First-principles data

* Y2SbTe in P4/mmm: MACE-MPA-0 (machine-learned potential) V/N 29.6 Å^3/atom
* Au6Si2O7 in P2/c: r2SCAN+D4 DOS within ~0.4 eV of EF 0.179 states/eV per atom
* Mn4OsGa in C2/m: PET-OMat-S (machine-learned potential) V/N 13.2 Å^3/atom
* Mg2Sc2Pt3 in R-3m: PET-OMAD-S (machine-learned potential) bulk elastic modulus 102 GPa
* GeF4 in I-43m, at 2 GPa: rev-vdW-DF2 (remark: doubtful: two programs disagree under rev-vdW-DF2) V/N 14.0 Å^3/atom; vs observed: GeF4 (I-43m) at ambient pressure: volume = 16.50 Å³/atom (diffraction)
* Ge2SiN4 in I-42d, +2% uniaxial strain along [001], other dimensions held: evGW0@PBEsol computed minimum vertical band gap 4.426 eV, median ħω of optical transitions 10.69 eV
* AgIn8Bi2 in C2/m, -2.4% biaxial strain in the (100) plane: PBEsol (remark: doubtful) strain energy per atom 1.974 meV atom⁻¹
* SnCN2 in P6_3/mmc: vdW-DF3-opt1 DOS within ~0.2 eV of EF 0.056 states/eV per atom
* MgAuAs in P63/mmc: sX-LDA (remark: doubtful) DOS within ~0.2 eV of EF 0.148 states/eV per atom
* W2FeB2 in P4/mbm: PBEsol unit-cell parameter a 5.710 angstrom, lattice constant c 3.157 angstrom, calculated density 14.36 g/cm³, mean nearest-neighbour distance 2.118 angstrom, minimum first-shell distance around W 2.301 angstrom, longest W bond length in the first coordination shell 2.328 angstrom; vs observed: a = 5.69, c = 3.162 Å
* SrB2O3F2 in P31m: r2SCAN electron effective mass 0.51 m0
* SrPd4O8 in R-3m, -1.5% biaxial strain in the (0001) plane: r2SCAN unit-cell parameter a 6.108 angstrom, lattice constant c 17.98 angstrom, calculated density 5.498 g/cm³, mean nearest-neighbour distance 2.073 angstrom, minimum first-shell distance around Pd 2.019 angstrom, longest Pd bond length in the first coordination shell 2.133 angstrom